* polar Pca2₁ phase of ZrO2 with 6.25 cat.% Ce, (111) thin film under -2% biaxial strain, one quasirandom Zr30Ce2O64 supercell: r²SCAN+rVV10 (remark: not checked against measurements) calculated energy gap (counting any defect levels) 2.45 eV
* La/Na co-substituted Sr3Ti2O7 (Ruddlesden-Popper phase, 1 La and 1 Na replacing Sr in 2 f.u.), most stable arrangement identified, P1 cell fully relaxed at 0 GPa: r²SCAN+rVV10 (remark: not checked against measurements) calculated energy gap 2.51 eV
* AbC AcB-stacked antiparallel bilayer ZrSe2, under a normal load of 1 GPa, stacking sequence read from the bottom, uppercase = anion: HSE06 on r²SCAN+rVV10 geometries (remark: not checked against measurements) calculated energy gap 1.13 eV
* ScTbO3 (space group Pnma): HSE06 on r²SCAN+rVV10 geometries (remark: 4f levels left out) calculated energy gap 6.36 eV [measured: ScTbO3 (Pnma): optical gap 5.61 eV (extrapolated as a direct edge, at an unstated temperature, by spectroscopic ellipsometry, on a film)]
* antipolar orthorhombic (Pbca) Hf0.5Zr0.5O2 doped with 6.25 cat.% Sc, charge-compensated by oxygen vacancies on 1.56% of the O sites, epitaxially strained to the (111) plane of the polar phase at +2% biaxial strain, in its own lowest-energy orientation, single Hf15Zr15Sc2O63 SQS: HSE06 on r²SCAN+rVV10 geometries (remark: not checked against measurements) calculated energy gap (counting any defect levels) 5.21 eV
* Ta,N-codoped polar orthorhombic ZrO2 (Pca2₁) with Ta on 12.5% of cation sites and N on 6.25% of anion sites, fully relaxed, one Zr28Ta4O60N4 SQS, lowest unconstrained polarization switching pathway found for 32 f.u.: HSE06 on r²SCAN+rVV10 geometries calculated energy gap (at the transition state) 4.79 eV
* lanthanum and niobium co-doped ZrO2, monoclinic P21/c polymorph, 3.12% and 3.12% of cation sites respectively, fully relaxed, single Zr30LaNbO64 SQS: r2SCAN meta-GGA (remark: not checked against measurements) calculated energy gap (counting any defect levels) 3.47 eV
* P21/c monoclinic phase of HfO2 with Al dopants at 6.25% of cation sites and charge-neutralizing O vacancies at 1.56% of sites, epitaxially strained to the (001) plane of the polar phase at +2% biaxial strain, in its own lowest-energy orientation, single Hf30Al2O63 SQS: HSE06 on r²SCAN+rVV10 geometries (remark: not checked against measurements) calculated energy gap (counting any defect levels) 5.70 eV
* ZB Al0.75Sc0.25N containing 16.7% indium (cation basis), fully relaxed, single Al28Sc12In8N48 SQS: DFT-LDA (remark: the same calculation in HSE06 missed its lab check) calculated energy gap (counting any defect levels) 2.79 eV
* orthorhombic ZrSrO3 (space group Pnma): HSE06 on r²SCAN+rVV10 geometries calculated energy gap 5.35 eV
* polar orthorhombic (Pca21) ZrO2 with Sc on 6.25% of the cation sites and compensating vacancies on 1.56% of the O sites, (001) film at -1% biaxial strain, one quasi-random Zr30Sc2O63 cell, uniform polarization reversal through the tetragonal structure: HSE06 on r²SCAN+rVV10 geometries calculated energy gap (at the transition state) 5.37 eV
* antipolar orthorhombic (Pbca) ZrO2 doped with 6.25 cat.% Sm, charge-compensated by oxygen vacancies on 1.56% of the O sites, fully relaxed, single Zr30Sm2O63 SQS: HSE06 on r²SCAN+rVV10 geometries (remark: not checked against measurements; 4f levels left out) calculated energy gap (counting any defect levels) 4.92 eV
* Nb/N co-doped SrTiO3 perovskite (1 Nb replacing Ti and 1 N replacing O per 4 f.u.), most stable arrangement identified, P4 cell fully relaxed at 0 GPa: DD-PBE0 on r²SCAN+rVV10 geometries (remark: not checked against measurements) calculated energy gap 3.10 eV
* wurtzite AlN with Sc on 41.7% of the cation sites, (0001) film at -3% biaxial strain, one quasi-random Al28Sc20N48 cell: HSE06 on r²SCAN+rVV10 geometries (remark: this method missed its lab check) calculated energy gap (counting any defect levels) 4.72 eV
* Lu-substituted polar orthorhombic HfO2 with Lu on 18.8% of cation sites and 4.69% of the O sites vacant to compensate it, mechanically free, single SQS configuration Hf26Lu6O61, uniform polarization flip, spacer layers turn polar and polar layers turn into spacers: HSE06 on r²SCAN+rVV10 geometries (remark: the polar phase is strongly distorted; a more distorted form of the stress-free polar phase is lower) calculated energy gap (at the transition state) 5.34 eV
* Ge-doped m-Hf0.5Zr0.5O2 (P21/c), 6.25 cat% Ge, epitaxially strained to the (001) plane of the polar phase at -1% biaxial strain, in its own lowest-energy orientation, single Hf15Zr15Ge2O64 SQS: HSE06 on r²SCAN+rVV10 geometries (remark: not checked against measurements) calculated energy gap (counting any defect levels) 5.13 eV
* tetragonal P42/nmc ZrO2 with Yb substituting 6.25% of the cation sites and charge-compensating vacancies on 1.56% of the O sites, fully relaxed, single Zr30Yb2O63 SQS: HSE06 hybrid DFT (remark: not checked against measurements; 4f levels left out) calculated energy gap (counting any defect levels) 5.67 eV
* wurtzite AlN with Gd on 16.7% of the cation sites, (0001) film at +3% biaxial strain, one quasi-random Al40Gd8N48 cell, lowest unconstrained path found for polarization reversal in 48 formula units: HSE06 on r²SCAN+rVV10 geometries (remark: 4f levels left out) calculated energy gap (at the transition state) 3.79 eV
* P21/c-ZrO2, film constrained in plane to the (011) net of the polar phase, biaxially strained by -2%, in its own energetically favored orientation: HSE06 on r²SCAN+rVV10 geometries (remark: not checked against measurements) calculated energy gap 5.51 eV
* polar Pca2₁ phase of HfO2 with 25 cat.% Sn, no applied stress, one quasirandom Hf24Sn8O64 supercell, single-domain homogeneous reversal by way of the T phase (P4_2/nmc): HSE06 on r²SCAN+rVV10 geometries (remark: the tetragonal structure is distorted) calculated energy gap (at the transition state) 5.07 eV
* wurtzite AlN with 8.33% Gd on the cation sublattice, (0001) thin film under +1% biaxial strain, one quasirandom Al44Gd4N48 supercell: HSE06 on r²SCAN+rVV10 geometries (remark: this method missed its lab check; 4f levels left out) calculated energy gap (counting any defect levels) 4.75 eV
* a parallel bilayer of ZrS2 on H-MoTe2 in AbA CaB stacking, sites lettered from the bottom, anions in capitals, strained to a common lattice: DFT-LDA (remark: not checked against measurements; rough, as the gap is nearly or fully closed; a negative gap means that bands overlap) calculated energy gap -0.10 eV
* h-BN-like GaN with 16.7% Gd substitution on the cation sublattice, layers constrained to be planar, -2% biaxial strain relative to the wurtzite phase's (0001) plane, one Ga40Gd8N48 SQS cell: r²SCAN+rVV10 (remark: the same calculation in HSE06 missed its lab check; 4f levels left out) calculated energy gap (counting any defect levels) 1.75 eV
* 4H hexagonal SrCeO3, stress-free, space group P31c: HSE06 on r²SCAN+rVV10 geometries (remark: not checked against measurements; the 4H hexagonal cell is probably only metastable; the 4H hexagonal cell's phonons weren't tested) calculated energy gap 4.01 eV